Formula; Space group; measured; Method; V/N [Å^3/atom]
ZnBeO2; Pna21; -; r2SCAN; 9.0
NiVO4; C2/c; -; r2SCAN+U; 11.2
MgTi4N5; Immm; -; r2SCAN; 9.5
alpha-NbO2; I41/a; volume = 11.72 Å³/atom (diffraction); r2SCAN; 11.8
Cu2CdGeSe3S; Cm; -; r2SCAN+rVV10; 21.9
NiAs-type MnSb; P63/mmc; volume = 21.57 Å³/atom (diffraction); r2SCAN; 21.6
SrCa2Sc4O9; R32; -; r2SCAN; 13.1
WC-type hafnium monosulfide; -; -; r2SCAN; 17.1
Sr2AgPb2FeO6; Pnc2; -; r2SCAN+U; 16.1
PbCrO(BO3); Pnma; volume = 12.00 Å³/atom (diffraction); r2SCAN+U; 12.2
Zn4BeS5; I-4m2; -; r2SCAN; 18.5
Rb3Hg4Bi2; C2/m; -; PBEsol; 37.1
LaV3O9; C2221; -; r2SCAN; 16.2
MnFe4Al3; P4/mmm; -; r2SCAN; 12.8
LiMgH3; R3c; -; r2SCAN+rVV10; 9.3
PbTi2O6; C2/m; -; r2SCAN+U; 12.1